Computed values

DFT-PBE gives tetragonal Er4V4In7 (I4/mmm) a lattice parameter a of 15.27 Å and a c of 5.922 Å. DFT-PBEsol gives tetragonal Ta2WRu9 (P4/mmm) (+1% biaxial strain in the (001) plane) a lattice parameter a of 3.877 Å, a c of 11.43 Å, a mass density of 14.06 g/cm^3, a ⟨d_NN⟩ of 2.701 Å, a d_min(W–first shell) of 2.685 Å and a distance from tungsten to the furthest atom in its first coordination sphere of 2.741 Å. DFT-PBEsol predicts that rhombohedral ordered Ta0.6Nb0.4C (R-3m) (+2% uniaxial strain along [11-20]) has a lattice parameter a of 3.148 Å, a c of 38.32 Å, a mass density of 11.81 g/cm^3, a ⟨d_NN⟩ of 2.214 Å, a d_min(Nb–first shell) of 2.216 Å and a distance from niobium to the furthest atom in its first coordination sphere of 2.246 Å. DFT-PBE predicts that Ni5Pd3 (I4/mmm) (+0.5% biaxial strain in the (001) plane) has a lattice parameter a of 5.325 Å, a c of 7.209 Å, a mass density of 9.956 g/cm^3, a ⟨d_NN⟩ of 2.606 Å, a d_min(Pd–first shell) of 2.606 Å and a distance from palladium to the furthest atom in its first coordination sphere of 2.662 Å. DFT-r2SCAN gives orthorhombic CsCu2I3 (Cmcm) (+0.75% biaxial strain in the (010) plane) a lattice parameter a of 11.51 Å, a lattice constant b of 13.76 Å, a c of 5.553 Å, a mass density of 4.840 g/cm^3, a ⟨d_NN⟩ of 2.831 Å and a d_min(Cs–first shell) of 3.881 Å. As measured, CsCu2I3 (Cmcm) has a = 10.505, b = 13.147, c = 6.072 Å (diffraction, on the paper's own axes). As measured, unstrained CsCu2I3 (Cmcm) has a density of 5.01 g/cm³ (single crystal). PBE+D3(BJ) gives monoclinic AlCl3 (C2/m) (-0.5% uniaxial strain along [010]) a lattice parameter a of 5.944 Å, a lattice constant b of 10.22 Å, a c of 6.183 Å, a mass density of 2.483 g/cm^3, a ⟨d_NN⟩ of 2.326 Å and a d_min(Cl–first shell) of 2.325 Å. Measurements on AlCl3 (C2/m) find a = 5.914, b = 10.234, c = 6.148 Å (diffraction structure refinement, on the paper's own axes). Measurements on unstrained AlCl3 (C2/m) find a density of 2.47 g/cm³ (298 K). DFT-PBE gives SnSi2Ge3 (I-4m2) a lattice parameter a of 4.095 Å, a c of 17.48 Å, a mass density of 4.449 g/cm^3, a ⟨d_NN⟩ of 2.485 Å, a d_min(Ge–first shell) of 2.456 Å and a distance from germanium to the furthest atom in its first coordination sphere of 2.625 Å. PBE+D3(BJ) predicts that MoWP2I2 (P-6m2) (at 2 GPa) has a lattice parameter a of 3.331 Å, a c of 12.12 Å, a mass density of 8.488 g/cm^3, a ⟨d_NN⟩ of 2.607 Å, a d_min(W–first shell) of 2.435 Å and a distance from tungsten to the furthest atom in its first coordination sphere of 2.435 Å. DFT-PBE gives tetragonal MgCu2O4 (I4_1/a) (at 6 GPa) a lattice parameter a of 5.358 Å, a c of 9.324 Å, a mass density of 5.344 g/cm^3, a ⟨d_NN⟩ of 1.881 Å, a d_min(Mg–first shell) of 2.174 Å and a distance from magnesium to the furthest atom in its first coordination sphere of 2.313 Å. rVV10 gives tetragonal Cd3Sn2MgO6 (P4mm) a lattice parameter a of 4.148 Å, a c of 11.76 Å, a mass density of 5.702 g/cm^3 and a ⟨d_NN⟩ of 2.228 Å. DFT-PBEsol gives tetragonal CrMoO6 (P4/mmm) (at 7.5 GPa) a lattice parameter a of 3.668 Å, a c of 7.275 Å, a mass density of 4.140 g/cm^3 and a ⟨d_NN⟩ of 1.807 Å. DFT-PBEsol gives orthorhombic WReO6 (Pmma) a lattice parameter a of 5.333 Å, a lattice constant b of 3.773 Å, a c of 10.67 Å, a mass density of 7.208 g/cm^3, a ⟨d_NN⟩ of 1.877 Å and a d_min(W–first shell) of 1.887 Å.